Calculated properties

[DFT-LDA] orthorhombic magnesium tin oxide (MgSn3O4) [Amm2] (remark: doubtful: the cells may differ in a second way, such as a distortion that only some of them made, so their differences needn't come from the stated change): theoretical direct band gap = 0.686 eV
[MACE-MPA-0+D3(BJ) (machine-learned potential)] rhombohedral silver lithium chloride (AgLiCl2) [R-3m], uniaxially strained by +0.5% along [0001] (remark: without LO-TO splitting): top zone-centre optical mode = 291 cm-1
[PET-OMat-S (machine-learned potential)] BaCo2AsPO8 [R3], -2% biaxial strain in the (0001) plane: V/N = 13.0 Å³ per atom
[MACE-MPA-0 (machine-learned potential)] orthorhombic tantalum niobium phosphide (TaNbP2) [Pmm2], uniaxial ε_[010] = +2%, ε⊥ = 0: strain energy per atom = 6.840 meV per atom, uniaxial stress (tension positive) = 6.825 GPa
[GGA-PBE] orthorhombic PdCuSn8 intermetallic [C222], uniaxially strained by -2.4% along [100]: lattice parameter along the a axis = 6.340 Å, cell length b = 11.99 Å, lattice constant c = 6.498 Å, density ρ = 7.527 g/cm^3, average nearest-neighbor distance = 2.806 Å, minimum first-shell coordination distance d_min of Cu = 2.801 Å
[GGA-PBE] tetragonal iron nickel cadmium carbide (Fe3Ni3Cd2C2) [P4mm]: density ρ = 8.418 g/cm^3, average nearest-neighbor distance = 2.089 Å, lattice parameter along the a axis = 3.887 Å, lattice constant c = 7.735 Å, average nearest-neighbor distance at the 2-coordinate Fe site = 1.940 Å
[mBJ] tetragonal barium aluminum hafnium oxide (BaAl2HfO6) [P4/mmm], pressure: 6 GPa: electron effective mass = 0.68 m0
[r2SCAN+D3(BJ)] CuS [F-43m]: V/N = 16.9 Å³ per atom [measured: CuS (P63/mmc): volume = 17.01 Å³/atom (diffraction)]